First-principles data

According to MACE-MPA-0 (machine-learned potential), In2AgCuSe2Te2 (P1) has a volume of 30.1 Å³ per atom. According to PBEsol, Zn2HgGe3As6 (C2) has a volume of 23.3 Å³ per atom. According to HSE06, Cu2PbGe3As6 (P1) has a volume of 23.3 Å³ per atom. At the EAM (force field) level, Cu2Pt (Cmcm) shows a volume of 12.1 Å³ per atom. According to AM05, TiZrAs2 (P-3m1) has a volume of 18.4 Å³ per atom. According to PET-OMat-S (machine-learned potential), VHf2N3 (Immm) has a volume of 10.9 Å³ per atom. According to HSE12, AlTi2Si (P4/mmm) has a volume of 14.9 Å³ per atom. At the HSE06 level, TaNbCuAl3 (R3m) shows a volume of 14.9 Å³ per atom. As measured, Sr2GeSe4 (Ama2) has a volume of 28.70 Å³/atom (diffraction). At the r2SCAN level, Sr2GeSe4 (P2_1/m) shows a volume of 28.8 Å³ per atom. At the HSEsol level, Ru4V3Hf (P4/mmm) (remark: doubtful) shows a volume of 14.0 Å³ per atom. According to SevenNet-l3i5 (machine-learned potential), Sr2YAgS4 (P2/m) has a volume of 24.6 Å³ per atom. According to r2SCAN, Zn2HgBeMg2Te6 (C2) has a volume of 30.2 Å³ per atom. According to r²SCAN+D3(BJ), YClIBr (C2) has a volume of 37.5 Å³ per atom. According to r2SCAN, SbGa2B2P5 (R3m) (at 1.5 GPa) has a volume of 17.8 Å³ per atom. According to PET-OMat-S (machine-learned potential), Ti2Ge (P-62m) has a volume of 16.4 Å³ per atom. At the HSE06 level, Pd4Pt (Fmmm) shows a volume of 14.9 Å³ per atom. According to PBE0, AlInSc3N5 (Imm2) has a volume of 11.0 Å³ per atom. According to optB88-vdW, 1T-HfSe2 (P-3m1) (at 1 gigapascals) has a volume of 24.7 Å³ per atom. At the r2SCAN level, InCuAg2 (Imm2) shows a volume of 16.9 Å³ per atom. At the HSE06 level, K3CsS2 (P-4m2) shows a volume of 37.2 Å³ per atom. In the lab, unstrained Sn4Au (Aea2) shows a volume of 24.84 Å³/atom (diffraction). At the HISS+SOC level, η-Sn4Au (Ccce) (under biaxial strain of +1.6% in the (010) plane) shows a volume of 25.4 Å³ per atom. According to HSE06, RbGaTe2 (I4/mcm) has a volume of 35.2 Å³ per atom. At the HSE06 level, CoIrSrSi2 (I-4m2) shows a volume of 17.1 Å³ per atom. At the PBEsol level, TaLuN2O (Pmc2_1) shows a volume of 12.2 Å³ per atom.